Task: estimate the DFT-PBE result for the (11-20) surface plane of ordered Hg0.5Zn0.5Te [R3m, #160] (8.9 Å slab) (remark: doubtful: it includes the strain energy of another functional's geometry).
Answer: surface energy 0.17 J/m²

Q: What does PBE0 give for the (110) surface plane of tetragonal yttrium orthophosphate (7.3 Å slab)?
A: The calculated band gap is 7.03 eV.
When bulk YPO4 (I41/amd) is measured, the band gap is 8.1 eV.

Task: estimate the DFT (LDA) result for the (100) surface plane of TaNbN (tantalum niobium nitride) [P4/nmm, #129] (7.8 Å slab).
Answer: density of states within about 0.2 eV of the Fermi level 0.752 states/eV per atom

Q: What does DFT-PBEsol give for CuCrS2 [R3m]?
A: The largest spin moment on one atom is 2.815 μB.
Experimentally, it has an ordered moment of 2.37 μB (for Cr, by neutron diffraction).